Calculated properties

Q: What does r2SCAN+rVV10 give for tetragonal CaC2 [I4/mmm]?
A: The E_f is -0.14 eV/atom.
Experiment gives CaC2 (I4/mmm) a formation enthalpy of -59.8 kJ/mol (C11, 298 K).

Task: estimate the DFT-HSE06 result for orthorhombic Ag3PSe4 [Pmn21].
Answer: theoretical direct band gap 1.31 eV, theoretical Eg^SOC 1.31 eV, ρ 5.50 g/cm^3 and energy above the convex hull of competing phases -21 meV per atom

Q: What does DFT-HSE06 give for tetragonal NH6AsO4 [I-42d]?
A: The theoretical direct band gap is 6.43 eV, the theoretical Eg^SOC is 6.31 eV, the ρ is 2.27 g/cm^3 and the energy above the convex hull of competing phases is 55 meV per atom.
As measured, NH6AsO4 (I-42d) has a density of 2.311 g/cm³ (tetragonal).

Q: What does DFT-r2SCAN give for monoclinic V32N3 [P2/m]?
A: The bulk modulus B0 is 208 GPa.

Task: estimate the DFT-r2SCAN result for a (111) slab of cubic Ir2In2O7 [Fd-3m] (remark: on the second side of (111), O next to Ir, H to O).
Answer: final-state energy for H2O dissociation onto adjacent sites (r2SCAN) -0.99 eV

Q: What does the study of doping limits (r2SCAN, against HSE06's band edges) give for chalcopyrite AgGaS2 [I-42d]?
A: The n-type doping limit below the conduction band minimum is 0.62 eV and the p-type dopability limit above the valence band edge is -0.15 eV.

Q: What does DFT-HSE06 give for rhombohedral Ta3Al5La2Sr6O24 [R-3m]?
A: The theoretical Eg^SOC is 5.02 eV, the ρ is 6.69 g/cm^3 and the energy above the convex hull of competing phases is 22 meV per atom.

Task: estimate the learned potential, on a structure that it relaxed and DFT didn't result for the (010) surface of KWBr6 [Cm] (slab: large).
Answer: machine-learning force field (MLFF) adsorption energy ΔE_ads of S at a geometry relaxed only with the MLFF 0.68 eV

Q: What does r2SCAN+U+rVV10 give for MnWO4 [P2/c]?
A: The maximum atomic magnetic moment μ_max is 4.16 μ_B, the μ0M is 0.00 T and the magnetic energy difference ΔE = E_other − EFM (lowest-energy other order) is -6 meV per magnetic atom.
Measurements on it find an ordered moment of 4.6 μB (for Mn, at a low temperature, by neutron powder diffraction, on a polycrystal).

Q: What does DFT-HSE06 give for beta-Gd2B4O9?
A: The theoretical direct band gap is 7.27 eV.

Task: estimate the DFT-HSE06 result for tetragonal In7ScAg16B8S32 [I-4].
Answer: theoretical Eg^SOC 2.25 eV, ρ 4.71 g/cm^3 and energy above the convex hull of competing phases 41 meV per atom

Task: estimate the DFT-r2SCAN result for wurtz-stannite CdAg2SiS4.
Answer: optical dielectric constant calculated with r2SCAN 5.76

Q: What does DFT-HSE06 give for ZnHfO3 [R3c]?
A: The net magnetization is 0.00 μ_B/atom.

Q: What does DFT-HSE06 give for orthorhombic Ga3SiCN3 [Pmn21]?
A: The theoretical direct band gap is 3.45 eV and the theoretical Eg^SOC is 3.45 eV.

Task: estimate the DFT-r2SCAN result for YFeSi2 [P21/m].
Answer: E_f -0.63 eV/atom

Task: estimate the r2SCAN+rVV10 result for triclinic In6Cd2Mg3 [P-1].
Answer: cell volume per atom 23.3 Å^3/atom